{"compound": "ThPd2Si2", "space_group": "I4/mmm", "system": "(100) surface, 4.2 Å film", "method": "GGA-PBEsol", "surface energy [J m⁻²]": 1.78}
{"compound": "WMoO₆", "space_group": "Amm2, No. 38", "system": "ultrathin sheet, 2 monolayers", "method": "HSE06", "theoretical bandgap energy [eV]": 0.34}
{"compound": "AlBN2", "space_group": "Pmc21", "method": "HSE06@PBE", "theoretical largest Eg near the Fermi energy [eV]": 5.556, "theoretical energy gap between occupied and unoccupied states [eV]": 5.556}
{"compound": "tetrataenite (NiFe)", "system": "(110) face, 10.5 Å slab", "method": "WC", "remark": "doubtful: it includes the strain energy of another functional's geometry", "surface energy [J m⁻²]": 2.76}
{"compound": "Mo₃WPt₆Au₆", "space_group": "I4mm, No. 107", "method": "EAM (force field)", "GH [GPa]": 30.28, "modulus of elasticity (Hill average) [GPa]": 85.83, "Γ-point frequency of the computational cell's topmost phonon branch [cm^-1]": 157.5, "alloy formation enthalpy from the P4mm parent compounds Mo₂Pt₃Au₃ and W₂Pt₃Au₃ [meV per atom]": -10.54}
{"compound": "CoNi₂Si₆", "space_group": "I4/mmm, No. 139", "system": "(100) face, 3.8 Å slab", "method": "GGA-PBEsol", "E_vac − EF [eV]": 4.70}
{"compound": "ScHf₂Nb", "space_group": "Pmm2, No. 25", "system": "Na at the Hf position (next to 6 Hf, 2 Nb and 4 Sc), x_Na = 6.25%", "method": "GGA-PBE", "DOS near EF (about ±0.4 eV) [states/eV per atom]": 1.028}
{"compound": "hexagonal Rb3Sb", "space_group": "P63/mmc", "system": "(0001) surface, 22.3 Å film", "method": "GGA-PBEsol", "surface energy [J m⁻²]": 0.17}
{"compound": "InGa₃SbP₃", "space_group": "R3m, No. 160", "method": "LDA", "empirically estimated Vickers hardness [GPa]": 6.152, "polycrystalline longitudinal sound velocity [km/s]": 5.106, "polycrystalline shear wave velocity [km/s]": 2.881, "Debye temperature from elastic wave velocities [K]": 336.6}
{"compound": "fcc Ti", "method": "GGA-PBEsol", "mean atomic volume [Å3/atom]": 16.7, "observed": "Ti (P63/mmc): volume 17.66 Å³/atom (diffraction)"}
{"compound": "L12 MnNi₃", "system": "(111) face, 4.0 Å slab", "method": "GGA-PBEsol", "E_vac − EF [eV]": 4.88}
{"compound": "Ge₃Si₃N₈", "space_group": "P-6, No. 174", "system": "O at the N position (next to 3 Ge), sublattice concentration 1/16", "method": "GGA-PBE", "substitutional energy [eV]": -0.29}
{"compound": "SiGe", "space_group": "P3m1, No. 156", "method": "HSE06@PBE", "theoretical bandgap energy [eV]": 1.06, "observed": "Si0.5Ge0.5 (alloy, amorphous): optical gap 1.45 eV (film, hydrogenated a-Si,Ge:H, about 50 at.% Ge, glow discharge, Tauc plot)"}
{"compound": "CdZn4S4Te", "space_group": "Cm", "method": "PBE0", "theoretical largest Eg near the Fermi energy [eV]": 1.655, "theoretical energy gap between occupied and unoccupied states [eV]": 1.655}
{"compound": "NaSi₂N₃", "space_group": "Cmc2₁, No. 36", "system": "(110) face, 14.3 Å slab", "method": "GGA-PBEsol", "theoretical minimum direct band gap [eV]": 3.342}
{"compound": "fcc Fe", "system": "(110) face, 4.9 Å slab", "method": "GGA-PBE", "mean nearest-neighbour distance [Å]": 2.460, "extent of the slab's atomic coordinates along the surface normal [Å]": 4.013, "shortest nearest-neighbor distance [Å]": 2.460}